Computed values

At the MACE-MPA-0 (machine-learned potential) level, cubic TiAg3 in Pm-3m shows a softest optical mode frequency at q = 0 (negative if unstable) of 86.85 cm^-1.
At the GGA-PBE level, rhombohedral LiGaF4 in R-3m shows an average electron effective mass of 0.60 m₀.
According to GGA-PBEsol, hexagonal WMo2N3 in P-6m2 (ε_biax = +2% in the (11-20) plane) has a volume of 10.1 Å^3/atom.
At the GGA-PBE level, cubic CsAlO2 in Fd-3m (ε_biax = +2% in the (001) plane) shows a calculated min. direct gap of 4.048 eV.
At the MACE-MPA-0 (machine-learned potential) level, BaNbO2S in P4/mmm shows a softest optical mode frequency at q = 0 (negative if unstable) of -94.00 cm^-1.
At the GGA-PBEsol level, hexagonal Mg2LaTe3F in P-6m2 shows a c13 of 33.07 GPa, a c33 of 99.45 GPa and a c44 of 29.31 GPa.
According to GGA-PBEsol, orthorhombic TlBiO3 in Pbcm has a density ρ of 8.881 g/cm^3, a mean nearest-neighbor separation of 2.119 angstrom, a lattice parameter a of 6.265 angstrom, a length of lattice vector b of 10.50 angstrom, a c-axis length of 5.243 angstrom and an average Bi-site bond length (4 nearest neighbors) of 2.038 angstrom.
At the LAK level, tetragonal WSi2 (uniaxially strained by +2.4% along [110]) shows a calculated electronic band gap of 0.00 eV. Experimentally, WSi2 (hexagonal, P6222) has a band gap of 0.4 eV (film, thermal gap from intrinsic region above 800 K, metastable phase, sheet resistivity vs temperature).
According to GGA-PBEsol, rhombohedral Li4CaCdSn2 in R-3m has a c33 of 75.62 GPa, a c44 of 13.60 GPa, a ν_VRH of 0.265, an aggregate compressional wave velocity VP of 3.819 km s⁻¹, a polycrystalline shear wave velocity of 2.159 km s⁻¹ and an elastic Debye temperature θD of 265.2 K.
At the GGA-PBE level, tetragonal PbCaZr2O6 in P4/mmm shows an E_form of -2.79 eV per atom.
At the HSE level, layered LiCoO2 in R-3m shows a calculated electronic band gap of 4.09 eV.
According to MACE-MPA-0 (machine-learned potential), L12 Pt3Fe (remark: not the ground state) has a bulk elastic modulus of 248 GPa.
According to SevenNet-0 (machine-learned potential), MgZnO2 in P3m1 (+1.5% biaxial strain in the (0001) plane) has a strain energy of 3.382 meV atom⁻¹ and a mean in-plane stress σ∥ (positive = tensile) of 2.874 GPa.
At the DFT-LDA level, tetragonal SrCaRu2O6 in I-42m shows a total magnetic moment per atom of 0.25 μ_B/atom.
According to GGA-PBEsol, rhombohedral LiAg3H4F8 in R-3m (under 6 GPa) has a volume of 11.0 Å^3/atom.
According to r²SCAN, MgHgSe2 in P3m1 (-2.25% uniaxial strain along [1-100]) (remark: without LO-TO splitting) has a highest optical phonon frequency at Γ of 274 cm^-1.
At the PBE+D3(BJ) level, hexagonal WSSe in P-6m2 (+4.5% biaxial (0001) strain at constant perpendicular cell length) shows a strain energy of 56.64 meV atom⁻¹ and a mean in-plane stress σ∥ (positive = tensile) of 10.17 GPa.
At the GGA-PBEsol level, monoclinic FeCoPt in C2/m (ε_biax = +2% in the (100) plane) shows a longest Fe–X distance (X = first-shell neighbor) of 2.694 angstrom and a (100) out-of-plane strain of -1.571 %.
According to GGA-PBE, a 2D sheet of PtS2 has a valence band maximum below the vacuum level of 6.36 eV.
According to DFT-LDA, InScZnO4 in R3m (at 4 GPa) has an average electron effective mass of 0.27 m₀.
According to GGA-PBE, half-Heusler YNiBi in F-43m (ε_biax = -1.5% in the (001) plane) has a volume of 22.2 Å^3/atom.
At the PBE+D3(BJ) level, rhombohedral Ga2TeSe in R3m (+2% biaxial (0001) strain at constant perpendicular cell length) shows a softest optical mode frequency at q = 0 (negative if unstable) of 49.33 cm^-1.
According to PBE0, rutile SnO2 in P42/mnm (at 5 GPa) has a calculated min. direct gap of 3.726 eV. In the lab, SnO2 (P42/mnm) at ambient pressure shows a band gap of 3.5 eV (approximate).
According to GGA-PBE, rhombohedral TiTaC2 in R-3m (+3% biaxial (0001) strain at constant perpendicular cell length) has an electronic DOS in a window of about ±0.2 eV centered on the Fermi energy of 0.309 states/eV per atom and a mean Fermi speed of 6.401 10⁵ m/s.
At the PET-OMAD-S+D3(BJ) (machine-learned potential) level, cubic CaTiO3 in Pm-3m shows an isotropic shear modulus μ (Hill approximation) of 112.1 GPa, a Hill-averaged Young's modulus of 281.0 GPa, a c11 of 376.8 GPa, a c12 of 96.70 GPa and a c44 of 96.52 GPa. In the lab, CaTiO3 (perovskite, Pnma) shows a shear modulus of 104 GPa (isotropic aggregate value).
According to PBE+D3(BJ), monoclinic Zn2AsBr in P2 (ε_biax = -1.6% in the (001) plane) has a calculated min. direct gap of 0.486 eV.
At the r²SCAN level, monoclinic CsYZn8 in C2/m shows an electronic DOS in a window of about ±0.2 eV centered on the Fermi energy of 0.373 states/eV per atom.
At the DFT-LDA level, ScAlO3 in C2/m (on the lattice of GaAlO3) shows a calculated electronic band gap of 3.99 eV.
At the PET-OMAD-S+D3(BJ) (machine-learned potential) level, rhombohedral K2O6BrCl in R3m (uniaxially strained by +1.2% along [1-100]) shows a strain energy of 0.231 meV atom⁻¹ and a uniaxial stress (+ tensile, − compressive) of 0.399 GPa.
At the GGA-PBEsol level, In3Ge in Fm-3m shows a volume of 23.8 Å^3/atom.
At the GW (G0W0@PBE) level, cubic CaF2 shows a calculated electronic band gap of 10.33 eV. Experiment gives it a band gap of 12.6 eV.
At the TPSS level, γ-TiAl in P4/mmm (remark: doubtful: it includes the strain energy of another functional's geometry) shows an E_form of -0.42 eV per atom. Experiment gives TiAl (P4/mmm) a formation enthalpy of -72.7 kJ/mol.